{"compound": "Mo6PbSe4S4", "space_group": "P-1", "system": "+0.5% equibiaxial strain in (001)", "method": "WC", "remark": "doubtful: the average over energy may be far from the value at the Fermi level itself, and can even change the other way", "D(E) averaged from about 0.4 eV below to about 0.4 eV above EF [states/eV per atom]": 0.455}
{"compound": "W2MoSi6", "space_group": "Fmmm", "system": "uniaxially strained by -1.5% along [001]", "method": "MACE-MPA-0 (machine-learned potential)", "E(ε) − E(0) [meV atom⁻¹]": 5.324, "uniaxial stress σ (positive in tension) [GPa]": -8.434}
{"compound": "ordered Ga0.75In0.25N", "space_group": "I4/mmm", "system": "fixed Sc3InN4 cell", "method": "PBEsol", "calculated bandgap [eV]": 0.00, "experiment": "Ga0.75In0.25N (alloy, P63mc): band gap = 2.55 eV (film, 105 nm, 295 K, optical transmission)"}
{"compound": "ordered MgS0.875Se0.125", "space_group": "P3m1", "method": "PBEsol", "density [g/cm^3]": 2.249, "average nearest-neighbor distance [Å]": 2.453, "lattice parameter a [Å]": 4.026, "c-axis length [Å]": 26.19, "⟨d⟩ from the Mg site to its 4 NNs [Å]": 2.462}
{"compound": "Mn2FeNi", "space_group": "P4/mmm", "method": "r2SCAN", "remark": "doubtful: it includes the strain energy of another functional's geometry", "formation energy from the elements [eV atom⁻¹]": 0.00}
{"compound": "HfNbTi2Si4", "space_group": "Pmmm", "system": "+0.75% biaxial strain in the (100) plane", "method": "PBEsol", "lattice parameter a [Å]": 3.598, "b lattice parameter [Å]": 4.489, "c-axis length [Å]": 7.628, "density [g/cm^3]": 6.463, "average nearest-neighbor distance [Å]": 2.595, "shortest Hf–neighbor distance in the first coordination shell [Å]": 2.688}
{"compound": "Sb2Te3", "space_group": "R-3m", "method": "revPBE+D3", "atomic volume [A^3/atom]": 33.7, "experiment": "volume = 31.97 Å³/atom (302 K, diffraction)"}
{"compound": "Sr2GeReO6", "space_group": "P-3m1", "method": "HSE03", "remark": "not the ground state", "magnetic moment per atom [Bohr magnetons per atom]": 0.30}
{"compound": "ordered CdS0.5Se0.5", "space_group": "Pmn21", "method": "PET-MAD-S 1.6 (machine-learned potential)", "atomic volume [A^3/atom]": 27.0}
{"compound": "CdZnTe2", "space_group": "Pmn21", "method": "r2SCAN", "longest Zn–neighbour distance in the first coordination sphere [Å]": 2.684}
{"compound": "Mg3Cd3Zn2O8", "space_group": "Pmm2", "system": "+3% biaxial strain in the (001) plane, other dimensions held", "method": "r2SCAN", "average nearest-neighbor distance [Å]": 2.163, "shortest Mg–neighbor distance in the first coordination shell [Å]": 2.118, "longest Mg–neighbour distance in the first coordination sphere [Å]": 2.404}
{"compound": "WCrN2", "space_group": "P3m1", "method": "PET-OMat-S (machine-learned potential)", "atomic volume [A^3/atom]": 9.4}
{"compound": "γ-titanium monohydride", "space_group": "P42/mmc", "method": "PET-MAD-S 1.6 (machine-learned potential)", "formation energy from the elements [eV atom⁻¹]": -0.40}
{"compound": "Ga3AlN4", "space_group": "P-43m", "system": "-1% uniaxial strain along [111]", "method": "GFN1-xTB (tight binding)", "E(ε) − E(0) [meV atom⁻¹]": 0.669, "uniaxial stress σ (positive in tension) [GPa]": -1.686}
{"compound": "NaSbN2", "space_group": "R-3m", "method": "rSCAN", "remark": "doubtful: it includes the strain energy of another functional's geometry", "formation energy from the elements [eV atom⁻¹]": 0.00}
{"compound": "Mg3PAs", "space_group": "Pmm2", "system": "+3% equibiaxial strain in (001)", "method": "GW (G₀W₀@PBE)", "calculated minimum direct band gap [eV]": 1.805}
{"compound": "vacancy-ordered double perovskite Cs2SnCl6", "space_group": "Fm-3m", "method": "PBE", "electron effective mass [mₑ]": 0.68}
{"compound": "VSnPtSe6", "space_group": "P3m1", "system": "+2% equibiaxial strain in (0001)", "method": "rev-vdW-DF2", "lattice parameter a [Å]": 3.795, "c-axis length [Å]": 16.47, "density [g/cm^3]": 6.777, "average nearest-neighbor distance [Å]": 2.613, "shortest Pt–neighbor distance in the first coordination shell [Å]": 2.539, "longest Pt–neighbour distance in the first coordination sphere [Å]": 2.540}
{"compound": "moissanite-6H (silicon carbide)", "system": "uniaxially strained by -1.5% along [0001]", "method": "Tersoff (force field)", "atomic volume [A^3/atom]": 10.2, "experiment": "unstrained SiC (6-layer polytype, P63mc): volume = 10.36 Å³/atom (diffraction)"}
{"compound": "rock-salt ScSe", "space_group": "Fm-3m", "method": "LDA+SOC", "atomic volume [A^3/atom]": 19.0, "experiment": "volume = 20.09 Å³/atom (diffraction)"}
{"compound": "LaLuAl2O6", "space_group": "P-3m1", "method": "MACE-MPA-0 (machine-learned potential)", "minimum optical phonon frequency ω_min at the Γ point (imaginary modes negative) [1/cm]": 84.61}
{"compound": "ordered In0.5Ga0.5O", "space_group": "P63/mmc", "method": "PBE", "density [g/cm^3]": 6.765, "average nearest-neighbor distance [Å]": 2.098, "lattice parameter a [Å]": 3.043, "c-axis length [Å]": 13.26, "⟨d⟩ from the In site to its 2 NNs [Å]": 2.292}
{"compound": "In5GaN6", "space_group": "Cm", "method": "r2SCAN", "remark": "doubtful: it includes the strain energy of another functional's geometry", "formation energy from the elements [eV atom⁻¹]": -0.15}
{"compound": "SnSSe", "system": "sheet, -2.4% uniaxial strain along a shortest lattice vector", "method": "MACE-MPA-0+D3(BJ) (machine-learned potential)", "E(ε) − E(0) [meV atom⁻¹]": 4.587, "uniaxial stress as force per unit width (positive for tension) [N/m]": -1.556}